Simulation summary

crystal	method	band gap in PBEsol-1/2 [eV]	lab value
ilmenite-type MgGeO3	PBEsol-1/2	6.14	MgGeO3 (Pbca): optical gap 5.68 eV (polycrystal, 295 K, diffuse reflectance)